DFT results

With DD-PBE0, we obtain for RbMgBi in P4/nmm a calculated widest gap near the Fermi level of 0.885 eV and a calculated gap between filled and empty levels of 0.885 eV.

Calculations on Ta replacing Mo (TaMo) (site 3 of 3) in a sheet of Mo3W2Se10 (11.1% Ta) with r²SCAN yield a calculated widest gap near the Fermi level of 1.456 eV and a calculated gap between filled and empty levels of 0.000 eV.

With DD-r²SCANH, we obtain for CoLaH6 in No. 166 a calculated widest gap near the Fermi level of 3.346 eV and a calculated gap between filled and empty levels of 3.346 eV.

With HSE, we obtain for Ge substituting for Al in Zn3GaAlN4 in Cc (25% Ge) a calculated widest gap near the Fermi level of 1.673 eV and a calculated gap between filled and empty levels of 0.000 eV.

With CAM-B3LYP, we obtain for a neutral Te-site vacancy (VTe) (next to 1 Cr and 3 Cu) in CrCuBaTe3 in No. 11 (24-atom cell) a calculated widest gap near the Fermi level of 2.685 eV, a calculated gap between filled and empty levels of 2.685 eV, a net spin moment of the cell of 12 μB and a largest spin moment on one atom of 3.622 μB.

With HSE, we obtain for a neutral I interstitial in Ca2AsI in R-3m (28-atom cell) a calculated widest gap near the Fermi level of 1.322 eV, a calculated gap between filled and empty levels of 1.094 eV, a net spin moment of the cell of 1 μB and a largest spin moment on one atom of 0.494 μB.

With HSE, we obtain for a neutral O interstitial in RbAuCl4 in C2/c (36-atom cell) a calculated widest gap near the Fermi level of 2.737 eV and a calculated gap between filled and empty levels of 2.737 eV. In experiments on undoped RbAuCl4 (layered ABX4 type, monoclinic, C2/c), the optical gap is 2.37 eV (powder absorption spectroscopy).

With HSE, we obtain for a neutral Te vacancy (next to 4 Hg) in CdHg3Te4 in P-4m2 (32-atom cell) a calculated widest gap near the Fermi level of 0.932 eV and a calculated gap between filled and empty levels of 0.932 eV.

With HSE, we obtain for neutral antisite S on the W sublattice (SW) in a sheet of MoWS3Se (36-atom cell) (remark: doubtful) a calculated widest gap near the Fermi level of 0.803 eV and a calculated gap between filled and empty levels of 0.803 eV.

With HSE, we obtain for a 2D form of WSTe a calculated widest gap near the Fermi level of 1.785 eV and a calculated gap between filled and empty levels of 1.785 eV.

Calculations on MnTiO4 in No. 66 with HSE yield a calculated widest gap near the Fermi level of 3.034 eV, a calculated gap between filled and empty levels of 3.034 eV and a largest spin moment on one atom of 2.733 μB.

Calculations on Bi2Ge3O9 in No. 176 with r²SCAN+rVV10 yield a calculated widest gap near the Fermi level of 3.644 eV and a calculated gap between filled and empty levels of 3.644 eV.

With r²SCAN+D3(BJ)-ATM+SOC, we obtain for Ge replacing Al (GeAl) in AlGaSc2N4 in No. 82 (1 in 4) a calculated widest gap near the Fermi level of 3.195 eV and a calculated gap between filled and empty levels of 0.000 eV.

Calculations on Sb replacing Te (SbTe) (next to 2 Ga and 1 In) in Ga2In4Te3Se3 in No. 8 (1 in 9) with LDA yield a calculated widest gap near the Fermi level of 0.242 eV and a calculated gap between filled and empty levels of 0.000 eV.

With HISS, we obtain for a 2D form of ZrHfSSe3 a calculated widest gap near the Fermi level of 1.762 eV and a calculated gap between filled and empty levels of 1.762 eV.

With HSE, we obtain for ZnBe3Te4 in No. 215 a calculated widest gap near the Fermi level of 2.705 eV and a calculated gap between filled and empty levels of 2.705 eV.

Calculations on a neutral O vacancy (site 1 of 6) in Al4GeSiO10 in Amm2 (48-atom cell) with vdW-DF-C09 yield a calculated widest gap near the Fermi level of 2.844 eV and a calculated gap between filled and empty levels of 2.844 eV.

Calculations on Ti replacing Cu (TiCu) in chalcopyrite copper indium ditelluride (1 in 8) with HSE (remark: doubtful: the moment doesn't fit the electron count, so bands are partly filled on this k-mesh) yield a calculated widest gap near the Fermi level of 0.951 eV, a calculated gap between filled and empty levels of 0.000 eV, a net spin moment of the cell of 2 μB and a largest spin moment on one atom of 1.543 μB. In the lab, undoped CuInTe2 (chalcopyrite, I-42d) shows a band gap of 0.98 eV.

Calculations on dibarium magnesium disilicate in No. 15 with HSE yield a calculated widest gap near the Fermi level of 6.251 eV and a calculated gap between filled and empty levels of 6.251 eV. Experimentally, Ba2MgSi2O7 (phase not stated) has a band gap of 7.44 eV (approximate, host of Eu-doped phosphor, photoluminescence excitation).

Calculations on Hf replacing W (HfW) in hexagonal tungstia in No. 191 (11.1% Hf) with DSH (remark: doubtful: the cells may be in different spin or electronic states, so their differences needn't come from the stated change) yield a calculated widest gap near the Fermi level of 0.625 eV, a net spin moment of the cell of 2 μB and a largest spin moment on one atom of 0.613 μB. Experiment gives WO3 (P6/mmm) a band gap of 2.81 eV (nanostructure, UV-vis diffuse reflectance).

With BLYP, we obtain for a neutral Mg-site vacancy (VMg) (site 3 of 3) in Mg3S2Se in No. 9 (48-atom cell) a calculated widest gap near the Fermi level of 2.665 eV and a calculated gap between filled and empty levels of 0.126 eV.

With r²SCAN+rVV10, we obtain for a neutral O-site vacancy (VO) (next to 1 Sn and 2 Zn) in ZnSn2O3 in No. 31 (24-atom cell) a calculated widest gap near the Fermi level of 0.901 eV and a calculated gap between filled and empty levels of 0.901 eV.

With HSE, we obtain for Ga replacing Zn (GaZn) (site 1 of 2) in Zn2CdS3 in No. 160 (1 in 8) a calculated widest gap near the Fermi level of 1.895 eV and a calculated gap between filled and empty levels of 0.000 eV.

Calculations on In replacing Mg (InMg) (4-fold site) in Zn4Mg2S5Te in No. 143 (1 in 6) with r²SCAN+rVV10 yield a calculated widest gap near the Fermi level of 1.727 eV and a calculated gap between filled and empty levels of 0.121 eV.

Calculations on CuIn5S4Se4 in P-42m with r²SCANh yield a calculated widest gap near the Fermi level of 1.230 eV and a calculated gap between filled and empty levels of 1.230 eV. When CuIn5S4Se4 (phase not stated) is measured, the band gap is 1.3 eV (film, spray pyrolysis).

With HSE, we obtain for Ba replacing W (BaW) (5-fold site) in triclinic W2La2O9 (1 in 4) (remark: doubtful) a calculated widest gap near the Fermi level of 2.567 eV.

With r²SCAN+rVV10, we obtain for Sn2ZrHf2S10 in No. 8 a calculated widest gap near the Fermi level of 0.782 eV and a calculated gap between filled and empty levels of 0.782 eV.

Calculations on Cl replacing O (ClO) (site 1 of 2) in Ni4CaO8 in No. 166 (1 in 16) with HSE yield a calculated widest gap near the Fermi level of 1.161 eV, a calculated gap between filled and empty levels of 1.161 eV, a net spin moment of the cell of 5 μB and a largest spin moment on one atom of 1.698 μB.

Calculations on a neutral O interstitial (O_i) in CdUO4 in No. 65 (24-atom cell) with HSE yield a calculated widest gap near the Fermi level of 3.483 eV and a calculated gap between filled and empty levels of 3.483 eV.

With HSE, we obtain for a 2D form of MoCu2Cl6 (remark: doubtful) a calculated widest gap near the Fermi level of 0.772 eV.

With OFR2, we obtain for Br replacing F (BrF) (2-fold site) in Tl2AgNaF6 in No. 146 (1 in 18) a calculated widest gap near the Fermi level of 1.779 eV and a calculated gap between filled and empty levels of 1.779 eV.

Calculations on silver sesquioxide in No. 43 with HSE yield a calculated widest gap near the Fermi level of 1.735 eV and a calculated gap between filled and empty levels of 1.735 eV.